Simulation summary

PBEsol gives CoFe (space group Cmmm, orthorhombic) (uniaxially strained by -1% along [001]) a lowest optical phonon at the zone centre (negative if imaginary) of 161.3 cm⁻¹. r2SCAN gives Ca6MgTl (space group R-3m, rhombohedral) (ε_biax = -3% in the (0001) plane) a density of states within about 0.2 eV of the Fermi level of 0.709 states/eV per atom, an energy relative to the unstrained cell of 12.56 meV/atom and a mean in-plane stress, positive in tension of -1.899 GPa. PBE+D3 gives Ca3PCl3 (space group Pm-3m) a mean electron mass of 0.44 electron masses. LDA gives Ba2LaFe3O9 (space group P-3m1) (+1% uniaxial strain along [11-20]) a volume of 11.3 Å³ per atom. LDA predicts that MgW (space group Cmmm, orthorhombic) (ε_biax = +1.5% in the (001) plane) (remark: without LO-TO splitting) has a top optical phonon of 293 cm⁻¹. PBEsol gives MgSe2Zn (space group P-4m2, tetragonal) a lowest optical phonon at the zone centre (negative if imaginary) of 68.97 cm⁻¹. PET-OMat-S (machine-learned potential) predicts that Cd4Hg2S3Se3 (space group P3m1, trigonal) has a lowest optical phonon at the zone centre (negative if imaginary) of 18.53 cm⁻¹. PBEsol gives SSiZr (space group P4/nmm, tetragonal) (ε_biax = -1.2% in the (001) plane) an energy relative to the unstrained cell of 5.071 meV/atom and a mean in-plane stress, positive in tension of -3.864 GPa. vdW-DF-cx gives B2 RuTi an energy of formation of -0.74 eV per atom. In experiments on RuTi (Pm-3m), the formation enthalpy is -154 kJ/mol (calorimetry). LDA gives CdS2Zn (space group P3m1, trigonal) a calculated band gap of 1.22 eV. PET-OMat-S (machine-learned potential) predicts that Pb5S4Se (space group I4/mmm) has a volume of 27.7 Å³ per atom. GW (G0W0 from PBE) gives O2Ti (space group P42/nmc, tetragonal) a calculated smallest direct gap of 3.943 eV. As measured, O2Ti (anatase, I41/amd) has a smallest direct gap of 3.5 eV. r2SCAN gives a nanosheet of GaIn3SSe3 (in-plane εxx = εyy = -2.4%) a hole mass (harmonic mean over directions) of 0.297 m_e. PBE predicts that Br3Cl3Cs2Ge2 (space group P-4m2, tetragonal) has a volume of 33.1 Å³ per atom. r²SCAN+rVV10 gives orthorhombic GeS (space group Pnma, orthorhombic) a volume of 21.2 Å³ per atom. In the lab, GeS (Pnma) shows a volume of 20.48 Å³/atom (diffraction). HSE06@PBE gives CaHf2O6Sr (space group P4/mmm, tetragonal) a calculated band gap of 5.52 eV. r2SCAN predicts that NaAu3S2 (space group C2/m) (at 1.5 GPa) has a longest distance from S to its first shell of neighbours of 2.346 Å and a change in volume of -5.625 %. r2SCAN gives O6PbSn2Sr (space group P-6m2, hexagonal) (at 1.5 GPa) a change in volume of -1.793 %. PBEsol gives δ′-NbN (space group P63/mmc) a volume of 10.6 Å³ per atom. In the lab, NbN (P63/mmc) shows a volume of 10.55 Å³/atom (diffraction). AM05+U predicts that beta-O7V2Zn2 has a mean electron mass of 1.37 electron masses. PBE gives FeSi-type OsSi (space group P213) a calculated smallest direct gap of 0.568 eV. Experiment gives it a band gap of 0.34 eV (cubic FeSi type, 300 K). PBE gives AgCl (space group P63mc, hexagonal) a volume of 27.7 Å³ per atom. In experiments on AgCl (Fm-3m), the volume is 21.33 Å³/atom (diffraction). PW91 predicts that CoNi3Si8 (space group C2/m, monoclinic) has a calculated band gap of 0.00 eV. HSE06 predicts that GaNaTe2 (space group I4/mcm, tetragonal) has a calculated band gap of 0.78 eV.